C6Si4TaTi [P3m1], substitutional germanium on the silicon site (site 1 of 4), 1 out of 16
functional: r2SCAN+SOC
density of states within about 0.4 eV of the Fermi level: 0.164 states/eV per atom

Nb5Pd2(100) slab [I4/mmm], film thickness 8.2 Å
functional: HSE06
theoretical band gap: 0.0 eV

HgS [P42/mnm], (110) surface, 12.7 Å film
functional: HSEsol+SOC
theoretical band gap: 1.2 eV
observed: bulk HgS (cinnabar (alpha), P3121): band gap = 2.1 eV (direct)

BiCoCuIn(010) slab [Pmc21], film thickness 16.4 Å
functional: r²SCAN
work function: 4.3 eV

Al3CuRu2(100) slab [P4/nmm], film thickness 6.3 Å
functional: r²SCAN
surface energy: 2.0 J/m²

BiGeNaTe3 [P3m1], neutral native bismuth interstitial, 24 atoms per supercell, pure elements as reference
functional: LDA
remark: doubtful: it includes the strain energy of another functional's geometry
formation energy: 2.2 eV

AlAs3Ga2(100) slab [C2], film thickness 18.0 Å
functional: PBEsol
surface energy: 0.8 J/m²

CoNiSnZr(110) slab [F-43m], film thickness 8.8 Å
functional: r²SCAN
work function: 4.0 eV

α-GeTe [R3m], substitutional magnesium on the germanium site, 1 out of 16
functional: HSE06
theoretical widest gap near the Fermi level: 0.907 eV
theoretical gap between filled and empty levels: 0.907 eV
observed: undoped GeTe (R3m): optical gap = 0.8 eV (crystalline, approximate absorption edge, probably Burstein-shifted above the true gap)

Cd6SO5 [R3]
functional: HSE06
density: 6.145 g/cm³
mean distance to the nearest neighbour: 2.233 Å
lattice constant a: 6.462 Å
lattice constant c: 17.63 Å
mean distance from O to its 4 nearest neighbours: 2.221 Å
mean distance from S to its 4 nearest neighbours: 2.501 Å

GeSSe3Zr [Cmc21], 2D slab, 2 layers thick
functional: r²SCAN
electron affinity: 4.1 eV

Br2KLi [Cmcm]
functional: rev-vdW-DF2
theoretical widest gap near the Fermi level: 4.313 eV
theoretical gap between filled and empty levels: 4.313 eV

RuSbZr(110) slab [F-43m], film thickness 19.9 Å
functional: HSE06
work function: 3.9 eV

FeIrSi2Y [I-4m2]
functional: SevenNet-l3i5 (machine-learned potential)
remark: without LO-TO splitting
highest zone-center phonon frequency: 403 cm⁻¹

Mo2O9Zn3 [P21/m], substitutional bismuth on the zinc site (site 2 of 3), 1 out of 6
functional: r²SCAN
remark: doubtful: differences from other cells or methods may come from unequal k-meshes, smearings or other settings
largest spin moment on one atom: 0.174 μB

Ga2Pd9Ta [P4/mmm]
functional: r2SCAN+SOC
density of states within about 0.4 eV of the Fermi level: 0.428 states/eV per atom

γ-O2Te, substitutional hydrogen on the oxygen site (next to 1 Te), 1 out of 16
functional: DSH
theoretical widest gap near the Fermi level: 1.922 eV
theoretical gap between filled and empty levels: 1.898 eV
net spin moment of the cell: 1 μB
largest spin moment on one atom: 0.409 μB
observed: undoped O2Te (P41212): band gap = 3.58 eV (powder, 295 K, diffuse reflectance)

Ca2MgS3 [Immm]
functional: HSE06
theoretical smallest direct gap: 4.270 eV

CuFeO3SSr2 [P4/nmm], substitutional yttrium on the strontium site (9-fold site), 25% Y-doped
functional: PBEsol
density of states within about 0.4 eV of the Fermi level: 0.299 states/eV per atom
spin polarisation near the Fermi level: -60.90 %
net spin moment of the cell: 6.71 μB
largest spin moment on one atom: 2.766 μB

Cl7Mo2O2Tl [P-1], neutral oxygen monovacancy (site 1 of 2), 24 atoms/cell
functional: PBEsol
mean outward shift of the defect site's first shell of neighbours: 0.574 Å
largest shift of a host atom: 0.574 Å

CoIr5NiRu5 [Imm2]
functional: PBEsol
formation energy: 0.0 eV per atom

β-NaFeO2-type MgN2Si
functional: HSE06
lattice constant a: 5.267 Å
lattice constant b: 6.448 Å
lattice constant c: 4.980 Å
observed: a = 5.271, b = 6.469, c = 4.984 Å (10 K, time-of-flight neutron powder diffraction, on the paper's own axes)

La4BiAs2Se [P2/m], Sb substituting for Bi, 1 in 4
functional: PBEsol
substitution energy: -0.5 eV

BMg2Pd2Pt4, slab cut parallel to the (101) plane, ~9 Å slab cut parallel to {111} of the cubic parent structure, with Hg occupying the outermost Mg sites
functional: r²SCAN
work function: 5.1 eV

IrPd3Sc2Si4 [P-4m2], neutral silicon on the palladium site (5-fold site), 40 atoms/cell
functional: r2SCAN+SOC
density of states within about 0.4 eV of the Fermi level: 0.376 states/eV per atom

RhZnSb [F-43m], neutral Zn vacancy, 24-atom cell, from the pure elements
functional: SevenNet-0 (machine-learned potential)
formation energy: 1.2 eV

CrHfSi [Pnma]
functional: HISS
theoretical band gap: 0.0 eV

SrScSb [P4/nmm]
functional: PBEsol
elastic constant C33: 64.18 GPa
elastic constant C44: 25.67 GPa
Poisson's ratio (Hill average): 0.240
longitudinal speed of sound in a polycrystal: 4.027 km/s
transverse speed of sound in a polycrystal: 2.355 km/s
elastic Debye temperature: 252.7 K

MgWRh2 [P4/mmm], (110) surface, 10.1 Å film
functional: r2SCAN+SOC
surface energy: 2.1 J/m²

BeS4Te3Zn6 [Cm], neutral tellurium monovacancy (next to 2 Be and 2 Zn), 28 atoms/cell
functional: r²SCAN
mean outward shift of the defect site's first shell of neighbours: -0.241 Å
largest shift of a host atom: 1.342 Å

Sr2Zn4AlGe3 [P-4m2], neutral Zn vacancy (site 3 of 3), 30-atom cell
functional: r²SCAN
remark: doubtful
density of states within about 0.4 eV of the Fermi level: 0.254 states/eV per atom

MgSn4Te5 [R-3m]
functional: PBEsol
elastic constant C44: 38.22 GPa
Poisson's ratio (Hill average): 0.267
longitudinal speed of sound in a polycrystal: 3.626 km/s
transverse speed of sound in a polycrystal: 2.045 km/s
elastic Debye temperature: 217.5 K